Simulation summary

ordered InGa0.5Al1.5PN2 [P1, #1] by rev-vdW-DF2 -> calculated electronic band gap 1.3 eV
Al2GaP2As [P3m1, #156] by PBE0@PBE -> calculated electronic band gap 2.5 eV
In2Ga3AlP6 [Cm, #8], at 6 GPa by DFT (PBEsol) -> calculated electronic band gap 0.0 eV
BN [P63/mmc, #194], +0.5% biaxial strain in the (0001) plane by HSE06@PBE -> calculated electronic band gap 4.8 eV [lab value: unstrained BN (h-BN, P63/mmc): band gap 5.97 eV (approximate)]
ordered NaMnAs0.5Sb0.5 [P4mm, #99] by DFT (PBEsol) (remark: not the ground state) -> calculated electronic band gap 0.0 eV
ordered AlAs0.5Sb0.5 [R3m, #160], +1.5% biaxial strain in the (0001) plane by PBEsol0 -> calculated electronic band gap 1.7 eV
ScAlTe3 [P3m1] by r²SCAN+SOC -> calculated electronic band gap 0.5 eV
ordered Hf0.25Ti0.75 [Imm2, #44] by r2SCAN meta-GGA -> calculated electronic band gap 0.0 eV
CoIr2 [P-3m1], +3% biaxial strain in the (0001) plane by DFT-LDA -> calculated electronic band gap 0.0 eV
HfSSe, sheet, +2.4% biaxial strain in its plane by HSE06@PBE -> calculated electronic band gap 1.9 eV
AgBr [Fm-3m, #225], on the lattice of AgCl by GW (G0W0 from PBE) -> calculated electronic band gap 1.8 eV [lab value: unstrained AgBr (NaCl structure, Fm-3m): band gap 2.6 eV (298 K)]
α-CsPbI3 [Pm-3m] by PBE0@PBE -> calculated electronic band gap 2.5 eV
CuPt-ordered Ga0.5Al0.5As, +2% biaxial strain in the (0001) plane by HSE06@PBE -> calculated electronic band gap 0.9 eV
ordered Zr0.5Ti0.5Se2, two-dimensional crystal, +1.6% biaxial strain in its plane by DFT (PBE) (remark: doubtful: the gap is so narrow that the bands may be crossed or inverted) -> calculated electronic band gap 0.1 eV
TiHf2NbO8 [P2], +1.5% uniaxial strain along [010], other dimensions held by DFT (PBEsol) -> calculated electronic band gap 0.0 eV
Al2Co [P4/mmm, #123] by DFT (PBEsol) -> calculated electronic band gap 0.0 eV
ordered In0.75Al0.25N [Pm, #6], -1.5% biaxial strain in the (100) plane by r²SCAN+D4 -> calculated electronic band gap 0.7 eV
Mn3Co3Pt2 [P4mm, #99], +2.4% uniaxial strain along [110], other dimensions held by r2SCAN meta-GGA (remark: not the ground state) -> calculated electronic band gap 0.0 eV
rocksalt InAs [Fm-3m, #225], -0.8% biaxial strain in the (111) plane by DFT (PBEsol) -> calculated electronic band gap 0.0 eV [lab value: unstrained InAs (cubic, F-43m): band gap 0.36 eV (300 K)]
rutile HfO2 [P42/mnm, #136], at 3 GPa by WC -> calculated electronic band gap 4.0 eV [lab value: HfO2 (phase not stated) at ambient pressure: band gap 5.68 eV (approximate value)]
Ru3NiSi8 [Cmmm, #65] by DFT-LDA -> calculated electronic band gap 0.0 eV
Sr2HfPbO6 [P4/mmm, #123], on the lattice of Sr2TiPbO6 by DFT (PBE) -> calculated electronic band gap 1.0 eV
NaSnN [P63mc] by RPBE -> calculated electronic band gap 0.7 eV
K2SiF6 [Fm-3m, #225], -1% biaxial strain in the (111) plane by DFT (PBE) -> calculated electronic band gap 8.2 eV [lab value: unstrained K2SiF6 (Fm-3m): optical gap 9.6 eV (powder, 7.3 K, exciton peak in synchrotron VUV luminescence excitation spectrum)]